DFT results

PBEsol gives SrClBr in R-3m, No. 166 (-1% biaxial strain parallel to (11-20)) a static dielectric constant ε0 of 8.
LDA gives Ta3W5 in Im-3m, No. 229 a VRH Poisson's ratio of 0.322, a longitudinal wave velocity of the polycrystalline aggregate of 4.848 km/s, a vt (polycrystal) of 2.485 km/s and a θD from the mean sound velocity of 329.5 K.
r²SCAN0+SOC predicts that K2CaSn2S4 in C2/m (+3.6% biaxial strain in the (100) plane) has a calculated energy gap of 2.3 eV.
AM05 predicts that trimanganese silicide (Mn3Si) in Pm-3m, No. 221 has a total magnetic moment per atom of 1.3 μB/atom.
PBEsol predicts that FeRhSi2 in P4/mmm has a second-order elastic constant C12 of 168.7 GPa, a second-order elastic constant C13 of 227.8 GPa, a second-order elastic constant C33 of 276.0 GPa, a second-order elastic constant C44 of 72.60 GPa, a maximum site-projected spin moment of 0.714 μB and a VRH Poisson's ratio of 0.412.
r²SCAN0 gives NbPtGa in F-43m, No. 216 (ε_[001] = +2%, uniaxial) a calculated lowest direct band-gap energy E_dir of 1.759 eV.
rVV10 gives Bi4Te3S3 in Pmn21, No. 31 (under +0.75% shear between [010] and [100]) an E(ε) − E(0) of 0.005 meV/atom and a shear stress τ of 0.006 GPa.
r²SCAN+SOC predicts that Ti3Zn2Ga in P4/mmm, No. 123 has a mean atomic volume of 15 Å³/atom.
r²SCAN gives FeNi2Te4 in C2/m, No. 12 (+1% biaxial strain parallel to (001)) an electronic DOS in a window of about ±0.2 eV centered on the Fermi energy of 0.706 states/eV per atom, an E(ε) − E(0) of 1.971 meV/atom and an average of the two in-plane principal stresses (tension taken as positive) of 1.566 GPa.
Measurements on Cs2NaLuCl6 (Fm-3m) find a formation enthalpy of -2390 kJ/mol (ideal cryolite (elpasolite), cubic, single crystal, 298 K, solution calorimetry with thermochemical cycle). WC predicts that Cs2NaLuCl6 double perovskite (remark: doubtful: it includes the strain energy of another functional's geometry) has a heat of formation of -2.3 eV atom⁻¹.
PBEsol gives Sc2ZnSb in Amm2 a heat of formation of -0.6 eV atom⁻¹.
PET-OMat-S (machine-learned potential) predicts that MgZnCdHgSe4 in I-4 has a G_VRH of 17.80 GPa, a polycrystalline Young's modulus (Hill) of 47.28 GPa, a maximum phonon frequency at Γ (simulation cell) of 261.0 cm⁻¹, a mixing enthalpy with respect to I-42m Mg2CdHgSe4 and I-42m Zn2CdHgSe4 of 0.787 meV/atom, a VRH Poisson's ratio of 0.328 and a longitudinal wave velocity of the polycrystalline aggregate of 3.593 km/s.
r²SCAN predicts that Ag2B2SeS3 in P1 has a volumetric mass density of 4.214 g/cc, a mean distance to the closest neighbouring atom of 2.066 Å, a unit-cell edge length a of 5.276 Å, a b lattice parameter of 5.918 Å, a c of 6.008 Å and an average distance between S and its 2 nearest neighbours of 1.922 Å.
r²SCAN gives LiPbSb in P4/nmm a conduction-band effective mass of 0.16 m_0.
optB88-vdW predicts that ZrSi in Cmcm has an electronic DOS in a window of about ±0.4 eV centered on the Fermi energy of 0.456 states/eV per atom.
LDA (VWN) gives Al3GaN4 in P-43m, No. 215 (remark: doubtful: it includes the strain energy of another functional's geometry) a mixing enthalpy with respect to F-43m AlN and F-43m GaN of -0.136 meV/atom.
PBEsol gives Ti2PdAl3 in R-3m, No. 166 an electronic DOS in a window of about ±0.2 eV centered on the Fermi energy of 1.022 states/eV per atom, a spin polarization around the Fermi energy of -2.40 %, a G_VRH of 85.94 GPa, a polycrystalline Young's modulus (Hill) of 209.3 GPa, a second-order elastic constant C11 of 220.9 GPa and a second-order elastic constant C12 of 43.03 GPa.
BLYP predicts that ZnAl2SnO6 in R3, No. 146 has a mean atomic volume of 10 Å³/atom.
HISS predicts that Ni3In2Bi in P6/mmm, No. 191 has a B0 of 118 GPa.
Experiment gives Ga2O3 (C2/m) a formation enthalpy of -1079 kJ/mol. PBEsol+D3(BJ) predicts that gallia (Ga2O3) in P63/mmc, No. 194 (remark: doubtful: it includes the strain energy of another functional's geometry) has a heat of formation of -1.9 eV atom⁻¹.
HSE06 predicts that Pb4Bi in P-3m1 has an electronic DOS in a window of about ±0.2 eV centered on the Fermi energy of 0.524 states/eV per atom.
PBEsol predicts that HfAuIn in F-43m, No. 216 has a mean atomic volume of 22 Å³/atom.
MS-PBEl predicts that Mn2Fe2InGa3 in Fmmm, No. 69 (remark: not the ground state; doubtful: it includes the strain energy of another functional's geometry) has a heat of formation of -0.1 eV atom⁻¹.
HSE06 gives InGa2P3 in P3m1, No. 156 (-0.8% biaxial strain parallel to (0001)) a calculated lowest direct band-gap energy E_dir of 1.918 eV.
PET-OMat-S (machine-learned potential) predicts that CaCo3ZnAl in P2/m has a B0 of 93 GPa.
PBEsol gives Pb2CaSnTe4 in P2/m, No. 10 a mean atomic volume of 32 Å³/atom.
As measured, unstrained Y2O3 (Ia-3) has a highest zone-centre phonon of 592 cm⁻¹ (powder, Raman). r²SCAN predicts that A-type Y2O3 in P-3m1 (+1.8% shear strain between [0001] and [11-20]) (remark: without LO-TO splitting) has an ω_max(Γ) of 507 cm⁻¹.
PET-OMat-S (machine-learned potential) predicts that wurtzite zinc(II) oxide (under +4.5% shear between [1-100] and [11-20]) has a lowest q = 0 optical phonon frequency ν_opt (minus sign if imaginary) of 93.88 cm⁻¹.
PBEsol gives SrH2PbO2BrCl in Cm, No. 8 (under uniaxial strain of +3% in the [100] direction, other dimensions fixed) a static dielectric constant ε0 of 15.
r²SCAN gives Nb2ZnC in P63/mmc (+1% biaxial strain in the (10-10) plane) a mean atomic volume of 15 Å³/atom.
SevenNet-0 (machine-learned potential) predicts that CsCu2BiCl6 in R-3, No. 148 (ε_[0001] = -1%, uniaxial) has an E(ε) − E(0) of 0.058 meV/atom and an axial stress under uniaxial loading (tensile positive) of -0.054 GPa.
PBEsol+DMFT gives V6PtIn in Pm-3, No. 200 a largest persistent d-electron local moment in the paramagnet of 0.402 μB, a maximum equal-time d-shell moment of 1.948 μB and a QP mass enhancement of 1.400.